{"formula": "Bi2O6PbRu", "sg": "Pmm2, no. 25", "xc": "DFT (PBEsol)", "density of states within about 0.2 eV of the Fermi level [states/eV per atom]": 0.228}
{"formula": "Ge7Si", "sg": "Pmm2", "case": "-1.5% biaxial strain in the (100) plane", "xc": "Tersoff (force field)", "energy relative to the unstrained cell [meV/atom]": 5.914, "mean in-plane stress, positive in tension [GPa]": -2.889}
{"formula": "HfZr3Se8", "sg": "P-43m", "case": "at 1 GPa", "xc": "MACE-MPA-0 (machine-learned potential)", "volume [Å³/atom]": 24}
{"formula": "S2W", "case": "two-dimensional (2D) nanosheet, +1% in-plane biaxial strain", "xc": "rev-vdW-DF2", "work function [eV]": 5.9}
{"formula": "fcc Ag", "case": "pressurized to 6 GPa", "xc": "DFT (PBEsol)", "volume [Å³/atom]": 16, "observed": "Ag (Fm-3m) at ambient pressure: volume 17.05 Å³/atom (293 K, diffraction)"}
{"formula": "ZrPt3Se8", "sg": "P2/m", "case": "-0.8% biaxial strain in the (001) plane", "xc": "PBE+D3(BJ)", "longest distance from Zr to its first shell of neighbours [Å]": 2.690, "strain normal to the (001) plane [%]": 1.144}
{"formula": "AuCu3-type In3Y", "sg": "Pm-3m, no. 221", "xc": "DFT (PBE)", "bulk modulus [GPa]": 54}
{"formula": "GePb", "sg": "F-43m, no. 216", "xc": "DFT-LDA", "computed band gap [eV]": 0.0}
{"formula": "BrPZn2", "case": "two-dimensional (2D) nanosheet, uniaxial Δa/a0 = -1.5%, with a the shortest lattice vector", "xc": "PET-OMAD-S (machine-learned potential)", "energy relative to the unstrained cell [meV/atom]": 1.251, "uniaxial stress, positive in tension [N/m]": -0.774}
{"formula": "fluorite-type CoSi2", "sg": "Fm-3m, no. 225", "xc": "WC", "density of states within about 0.2 eV of the Fermi level [states/eV per atom]": 0.339, "mean Fermi velocity [10⁵ m/s]": 7.553}
{"formula": "NbW2MoS8", "sg": "P3m1", "case": "+1.6% biaxial strain in the (0001) plane", "xc": "PBE+D3(BJ)", "lattice constant a [Å]": 3.238, "lattice constant c [Å]": 23.93, "density [g/cm³]": 6.214, "mean distance to the nearest neighbour [Å]": 2.430, "shortest distance from S to its first shell of neighbours [Å]": 2.419, "longest distance from S to its first shell of neighbours [Å]": 2.451}
{"formula": "N2S2Sc2Zr", "sg": "P-6m2, no. 187", "case": "fixed In2ZrN2S2 cell", "xc": "DFT (PBE)", "remark": "without LO-TO splitting", "highest zone-center phonon [cm-1]": 580}
{"formula": "SrRuO3", "sg": "I4/mcm", "case": "-0.8% biaxial strain in the (001) plane", "xc": "MACE-MPA-0 (machine-learned potential)", "energy relative to the unstrained cell [meV/atom]": 0.871, "mean in-plane stress, positive in tension [GPa]": -1.402}
{"formula": "TlIn2", "sg": "P6/mmm", "xc": "revPBE", "density of states within about 0.2 eV of the Fermi level [states/eV per atom]": 0.511, "mean Fermi velocity [10⁵ m/s]": 9.729}
{"formula": "Be3CoO4", "sg": "I-42m", "xc": "PET-OMat-S (machine-learned potential)", "lowest optical phonon at the zone centre (negative if imaginary) [cm⁻¹]": 250.8}
{"formula": "AsO4P", "sg": "Pnma, no. 62", "case": "-2.4% (001) biaxial strain, out-of-plane dimension fixed", "xc": "r2SCAN+rVV10", "computed band gap [eV]": 5.4}
{"formula": "PbS2V", "sg": "P6_3/mmc, no. 194", "xc": "r2SCAN meta-GGA", "lattice constant a [Å]": 3.277, "lattice constant c [Å]": 17.36, "density [g/cm³]": 6.628, "mean distance to the nearest neighbour [Å]": 2.504, "shortest distance from Pb to its first shell of neighbours [Å]": 2.922, "longest distance from Pb to its first shell of neighbours [Å]": 3.277}
{"formula": "ordered Hf0.5Zr0.5O2", "sg": "I4_1/a, no. 88", "xc": "r2SCAN meta-GGA", "computed band gap [eV]": 4.8}
{"formula": "ordered Zr0.25Ti0.75O2", "sg": "C222, no. 21", "case": "+2.4% (010) biaxial strain, out-of-plane dimension fixed", "xc": "DFT (PBE)", "electron effective mass [m_e]": 0.72}
{"formula": "AlGaInN3", "sg": "P3m1, no. 156", "xc": "PET-OMat-S (machine-learned potential)", "remark": "without LO-TO splitting", "highest zone-center phonon [cm-1]": 725}
{"formula": "Cd3Ta", "sg": "Pm-3m, no. 221", "xc": "SCAN", "computed band gap [eV]": 0.0}
{"formula": "ordered ZrSe1.5S0.5", "case": "two-dimensional (2D) nanosheet, -1.5% in-plane biaxial strain", "xc": "GFN1-xTB (tight binding)", "remark": "doubtful", "electron effective mass [m_e]": 1.06}
{"formula": "AuCl", "case": "two-dimensional (2D) nanosheet, fixed AuBr cell", "xc": "DFT (PBE)", "electron affinity [eV]": 3.6}
{"formula": "Au3CuIn4", "sg": "P2/m, no. 10", "xc": "DFT-LDA", "remark": "doubtful: it includes the strain energy of another functional's geometry", "formation energy [eV/atom]": -0.2}